kagome FeSn (space group P6/mmm) / r2SCAN meta-GGA / specific surface energy of the easiest face in its most favourable termination 0.40 J/m^2 / work function Φ for the most stable facet and termination 4.54 eV
La3PbSn6 (space group Cmmm), interstitial S / r2SCAN meta-GGA (remark: with the framework broken) / E_bind (single S interstitial) 0.57 eV
Ta2NbSe2S4 (space group #63), (001) facet / vdW-DF3-opt2 / WF 6.03 eV
BeSiSb2 (space group #122) / r2SCAN+rVV10 / elongation of the Wulff shape 1 / flatness of the crystal's equilibrium form 1.029 / percentage area of the main crystallographic form in the equilibrium habit 22 % / average surface energy of the equilibrium crystal shape 0.96 J/m^2 / E_form (5 nm NP) 0.221 eV/atom / Wulff shape sphericity Ψ 0.96
AgSbTe2 (space group R-3m) / r2SCAN meta-GGA / volume 28.4 Å3/atom [experiment: AgSbTe2 (P4/mmm): volume 27.91 Å³/atom (293 K, diffraction)]
CaScPt2 (space group #123) / r2SCAN meta-GGA / incompressibility 101 GPa
TlY3N2 (space group #194), (10-10) facet / r2SCAN meta-GGA / adsorption energy of intact H2 (r²SCAN) -0.12 eV
AlSb(BO3)2 (space group #5) / HSE06 hybrid DFT / magnetic moment per atom 0.00 μ_B/atom
LaGaTe2 (space group #11) / r2SCANh / theoretical E_gap 1.66 eV
Ta4Co5 (space group #139) / r2SCAN meta-GGA / volume 13.8 Å3/atom
Ta2NbTe6 (space group C2/m) / r2SCAN+rVV10 / G 26 GPa / Young's modulus 65 GPa
Ta2Nb3 (space group I4/mmm), (103) surface / r2SCAN meta-GGA / γ_surf 2.49 J/m^2
ordered Zr0.25Ti0.75As (space group #156) / r2SCAN meta-GGA / incompressibility 126 GPa
NbVO5 (space group #62) / r2SCAN meta-GGA / volume 16.5 Å3/atom
inverse spinel magnesium orthostannate (space group #74) / r2SCAN meta-GGA / theoretical E_gap 3.46 eV
1T-vanadium disulfide (space group #164) / r2SCAN+rVV10 / volume 17.6 Å3/atom